Q: What does PET-OMAD, harmonic, on a structure that the potential relaxed and DFT didn't give for CuPSe3 (space group P-31m) (element: Cu)?
A: The minimum optical mode frequency at Γ from a machine-learning force field (MLFF, imaginary modes negative) is 46 cm^-1, the highest zone-centre mode wavenumber from an ML force field neglecting LO/TO splitting is 442 cm^-1, the minimum phonon frequency over cell-doubling q-points with a machine-learned interatomic potential (negative values denote imaginary frequencies) is 18 cm^-1, the imaginary soft-mode frequency from an ML potential (most negative value, 0 if none) is 0 cm^-1, the maximum phonon frequency (machine-learning potential) is 442 cm^-1 and the mean phonon frequency ⟨ω⟩ (MLIP) is 165 cm^-1.

Q: What does PBEsol give for ZnCuPd2 (space group Fm-3m)?
A: The phonon-limited electrical resistivity at 300 K in the lowest-resistivity direction is 2.63 μΩ·cm, the ratio of the resistivity along the least conductive direction to that along the most conductive is 1.00, the Ziman resistivity ρe-ph at T = 77 K is 0.46 μΩ·cm, the phonon-limited TCR at 300 K is 0.355 % per K, the electron momentum relaxation time at 300 K (Drude model) is 55.8 fs and the DFT-PBEsol intraband plasma frequency is 5.77 eV.

Q: What does r2SCAN give for Fe3Sc2Si5 (space group P4/mnc)?
A: The mean atomic volume is 13 Å³/atom.

Q: What does r2SCAN give for AuScSi (space group F-43m)?
A: The mean atomic volume is 19 Å³/atom.
Experiment gives AuScSi (P-6m2) a volume of 17.42 Å³/atom (diffraction).

Task: estimate the a calculation of effective masses (r2SCAN on HSE06's structure, without spin-orbit coupling) result for Sn6SiO8 (space group F-43m).
Answer: lowest hole effective mass in any crystal direction 1.48 m₀, hole effective mass in the heaviest direction 1.48 m₀, splitting between the top two valence bands at the VBM 1.22 eV, smallest splitting between the lowest and next conduction bands near the conduction band minimum 1.18 eV and minimum energy spacing between the highest and second-highest valence bands near the band edge 0.00 eV

Task: estimate the PBEsol result for NbBa2O4 (space group I4/mmm).
Answer: ΔEf -2.9 eV per atom

Task: estimate the r2SCAN result for RbIr4Si3 (space group P4/mmm).
Answer: net magnetization 0.0 Bohr magnetons per atom

Task: estimate the r2SCAN result for IrK2H6 (space group Fm-3m).
Answer: net magnetization 0.0 Bohr magnetons per atom

Task: estimate the r2SCAN with independent particles and HSE06's gap result for GeCN2 (space group P2/c).
Answer: electronic contribution to the relative permittivity at the independent-particle level 4.42, reciprocal dispersive power 12.3, variation of the optical absorption onset with polarisation 0.76 eV, theoretical maximum solar cell efficiency for a film 500 nm thick 4.4 % and absorption coefficient at 589 nm 0.00 per μm

Q: What does r2SCAN give for CaO2 (space group C2/c)?
A: The density is 3.15 g/cm³, the signed distance to the hull of all other phases (positive above) is -2 meV atom⁻¹ and the atomisation energy per atom is 4.75 eV per atom.
Experimentally, CaO2 (I4/mmm) has a density of 3.23 g/cm³.

Task: estimate the r2SCAN result for La3Sb (space group Pm-3n).
Answer: density 6.76 g/cm³, atomisation energy per atom 4.18 eV per atom and DOS at the Fermi level 1.006 per eV per atom

Q: What does r2SCAN, for the best-conducting or the mean polarisation give for Re2ThSiC (space group Cmcm) (remark: above a zero of ε1 at 1.67 eV that is too damped to count)?
A: The lowest plasmon resonance energy (max-conductivity or avg. polarization) is 17.77 eV.

Q: What does r2SCAN give for InMg2Li2 (space group R3m) (spin polarisation off)?
A: The ΔEf is -0.2 eV per atom.

Task: estimate the r2SCAN+rVV10 result for CrKTe3 (space group Cmcm) (remark: the magnetic order is undecided).
Answer: highest magnetic moment on any atom 3.07 Bohr magnetons, Js 0.22 T, magnitude of the spin polarisation of the Fermi-level density of states 77 % and magnetic energy difference ΔE = E_other − EFM (lowest-energy other order) 0.4 meV per magnetic atom

Q: What does r2SCAN give for Ti2AgLaO6 (space group Fm-3m)?
A: The density is 6.22 g/cm³, the signed distance to the hull of all other phases (positive above) is 64 meV atom⁻¹ and the atomisation energy per atom is 6.28 eV per atom.

Task: estimate the r2SCAN result for CsBaLuF6 (space group R3).
Answer: density 4.48 g/cm³, signed distance to the hull of all other phases (positive above) 85 meV atom⁻¹ and atomisation energy per atom 5.32 eV per atom

Q: What does r2SCAN give for BeCaO2 (space group I-42d)?
A: The mean atomic volume is 10 Å³/atom.

Task: estimate the r2SCAN, of the electrons alone, at long wavelengths result for Na2TeI2Cl4 (space group C2/m).
Answer: optical birefringence 0.510 and index of refraction 2.130

Task: estimate the r2SCAN+rVV10 result for K2PtCl6-type thallium zirconium chloride.
Answer: ΔEf -1.8 eV per atom

Task: estimate the r2SCAN+rVV10 result for Nb2BiLaO8 (space group C2).
Answer: ΔEf -2.9 eV per atom

Q: What does r2SCAN give for AsOCl (space group P21)?
A: The ΔEf is -1.1 eV per atom.

Task: estimate the r2SCAN+rVV10 result for CaLaFe4B4 (space group P4/mmm).
Answer: density 5.59 g/cm³, signed distance to the hull of all other phases (positive above) 120 meV atom⁻¹, atomisation energy per atom 5.33 eV per atom and DOS at the Fermi level 0.54 per eV per atom

Q: What does HSE06 give for PtS (space group P42/mmc)?
A: The calculated band gap is 1.7 eV.
As measured, it has a band gap of 0.64 eV (thermal gap).

Q: What does r2SCAN+U give for tungsten(VI) oxide (space group Cm)?
A: The density is 6.90 g/cm³.
As measured, WO3 (P21/c) has a density of 7.16 g/cm³ (crystalline, approximate).

Task: estimate the r2SCAN+rVV10 result for NbScO2F4 (space group Amm2).
Answer: ΔEf -3.6 eV per atom

Task: estimate the r2SCAN result for GaCsSbBr7 (space group Cm).
Answer: ΔEf -1.1 eV per atom

Q: What does r2SCAN, for one domain at 0 K give for SnBa3S4 (space group R3m)?
A: The magnitude of the longitudinal piezoelectric coefficient d33 along c is 33.5 pC/N.

Task: estimate the r2SCAN+D4 result for Cu2UO2Cl4 (space group I4/m).
Answer: density 4.44 g/cm³ and signed distance to the hull of all other phases (positive above) 135 meV atom⁻¹

Task: estimate the r2SCAN+D4 result for GaN5O14 (space group C2).
Answer: mean atomic volume 12 Å³/atom
In experiments on it, the volume is 12.78 Å³/atom (173 K, diffraction).

Task: estimate the r2SCAN result for TaLiS3 (space group C2/m).
Answer: ΔEf -1.2 eV per atom

Task: estimate the r2SCAN+rVV10 result for A15 Ta3Sb.
Answer: density 15.22 g/cm³, signed distance to the hull of all other phases (positive above) -19 meV atom⁻¹, atomisation energy per atom 7.14 eV per atom and DOS at the Fermi level 0.29 per eV per atom

Q: What does r2SCAN+rVV10, from the elastic constants give for EuTe2 (space group P4/nmm)?
A: The polycrystalline P-wave velocity VP is 3.24 km/s, the vt (polycrystal) is 1.75 km/s and the elastic Debye temperature is 181 K.